Simulation summary

Formula & Space group & System & Functional & Remark & Result & expt. \\
\hline
triclinic As2OSeS & P1 & - & LDA & - & calculated lowest direct bandgap 0.794 eV & - \\
InAl$_{2}$P$_{2}$Sb & Cm & - & r2SCAN & without LO-TO splitting & maximum zone-center phonon frequency (no LO-TO splitting) 435 cm-1 & - \\
Ba$_{2}$ICl$_{3}$ & Cm & - & r2SCAN+rVV10 & - & crystal density 4.076 g cm⁻³; average nearest-neighbour interatomic distance 3.159 Å; lattice parameter a 21.06 Å; cell length b 4.816 Å; c-axis length 8.174 Å; lattice parameter β (conventional cell) 93.24 ° & - \\
zinc blende ZnSe & F-43m & at a pressure of 0.5 GPa & HSE06 & without LO-TO splitting & maximum zone-center phonon frequency (no LO-TO splitting) 206 cm-1 & ZnSe (zincblende, F-43m) at ambient pressure: highest zone-centre phonon = 207 cm⁻¹ (Raman scattering) \\
Eu$_{2}$Rh$_{4}$AsP$_{3}$ & Amm2 & - & PBEsol & - & lowest q = 0 optical phonon frequency ν$_{opt}$ (minus sign if imaginary) 97.70 cm-1 & - \\
PbSnSSe & P2/m & +0.8% (010) biaxial strain & r2SCAN+rVV10+SOC & - & E$_{strain}$ 1.106 meV atom⁻¹; mean in-plane stress (negative in compression) 0.826 GPa & - \\
MgInAlS$_{4}$ & I-4 & - & PBEsol & - & G$_{VRH}$ 17.18 GPa; E$_{Hill}$ 44.32 GPa; elastic stiffness c11 50.02 GPa; elastic stiffness c12 23.47 GPa; elastic stiffness c13 31.11 GPa; elastic stiffness c33 45.48 GPa & - \\
BaSr2Ca2O5 & C2/m & - & PBEsol & - & average high-frequency dielectric constant 4.004; directionally averaged long-wavelength refractive index 2.001 & - \\
Cu2Ag & Fd-3m & - & PBEsol & without LO-TO splitting & maximum zone-center phonon frequency (no LO-TO splitting) 341 cm-1 & - \\
BaMgZrSe$_{4}$ & P4/nbm & - & LDA & - & calculated band gap 2.3 eV & - \\
Ca4OS3 & Pmn21 & +3.6% shear strain between [100] and [010] & HSE06 & without LO-TO splitting & maximum zone-center phonon frequency (no LO-TO splitting) 378 cm-1 & - \\
ScSbSe & I4/mmm & on the lattice of ScAsSe & r2SCAN & doubtful: the k-mesh, or the interpolation on it, may be too coarse & mean density of states in a window of roughly ±0.2 eV centred on E$_{F}$ 0.085 states/eV per atom & - \\
B1 YN & - & -3% axial strain in the [001] direction & PBEsol & - & cell volume per atom 14 Å³ per atom & unstrained YN (Fm-3m): volume = 14.50 Å³/atom (diffraction) \\
Nb$_{2}$GaC & R-3m & - & PET-OMAD-S (machine-learned potential) & - & cell volume per atom 14 Å³ per atom & - \\
Hf2CAl & R3m & - & MACE-MPA-0 (machine-learned potential) & without LO-TO splitting & maximum zone-center phonon frequency (no LO-TO splitting) 456 cm-1 & - \\
Cu$_{2}$Si & Cmcm & - & HSE06 & - & mean density of states in a window of roughly ±0.2 eV centred on E$_{F}$ 0.185 states/eV per atom; total-energy difference E − E_P-62m 1.30 meV atom⁻¹ & - \\